Task: estimate the r²SCAN+D3(BJ) result for 1T-vanadium diselenide (at 0.5 gigapascals).
Answer: B0 44 GPa
As measured, VSe2 (1T trigonal, P-3m1) has a bulk modulus of 46.5 GPa (300 K, high-pressure powder x-ray diffraction).

Q: What does DFT-LDA give for β-zirconium monosilicide (Cmcm)?
A: The DOS within ~0.2 eV of EF is 0.280 states/eV per atom and the mean Fermi speed is 4.775 10⁵ m/s.

Task: estimate the DFT (PBEsol) result for intermetallic CoAl6 (R-3m) (in the ferromagnetic phase).
Answer: magnetic moment 0.07 μB per atom

Task: estimate the PET-OMAD-S (machine-learned potential) result for the zinc mercury sulfide Zn5HgS6 (P1) (remark: without LO-TO splitting).
Answer: highest optical phonon frequency at Γ 347 cm⁻¹

Task: estimate the HSE06 hybrid DFT result for MgZn4S2Se3 (R3m).
Answer: calculated min. direct gap 2.715 eV

Task: estimate the r²SCAN+rVV10 result for Ru4RhNi (P3m1) (at 5 GPa).
Answer: calculated energy band gap 0.00 eV

Task: estimate the HISS result for TiMo2AlC2 (P63/mmc).
Answer: B0 257 GPa

Task: estimate the r2SCAN meta-GGA result for the titanium palladium nickel germanide TiPd2NiGe2 (P-4m2) (lattice parameters set to ZrPd2NiGe2 values).
Answer: DOS within ~0.2 eV of EF 1.038 states/eV per atom

Task: estimate the HSE06+D3 result for C7H8As2O2 (Cc).
Answer: average first-shell bond length around the As site 1.659 Å

Task: estimate the EAM (force field) result for intermetallic Ni2Co3Cu3Al2 (Pm).
Answer: arithmetic mean of the Voigt and Reuss shear moduli 41.76 GPa, modulus of elasticity (Hill average) 109.6 GPa, Poisson's ratio νH in the Hill approximation 0.312, longitudinal wave velocity of the polycrystalline aggregate 4.563 km/s, polycrystalline shear wave velocity 2.384 km/s and Debye temperature ΘD from the average sound velocity 345.2 K

Q: What does HSE06 hybrid DFT give for Ga5SiTe4 (I4/m)?
A: The calculated energy band gap is 0.00 eV.

Q: What does SevenNet-0 (machine-learned potential) give for Ga4Al2As3Bi3 (P3m1) (+5.4% shear strain between [11-20] and [0001])?
A: The strain energy is 3.766 meV per atom and the τ_shear is 0.776 GPa.